C6H24Ba2N2NiO24 (P-1): theory against experiment

Volume: calculated: r2SCAN+U+rVV10 9.36 Å³/atom | measured: 9.90 Å³/atom (294 K, diffraction)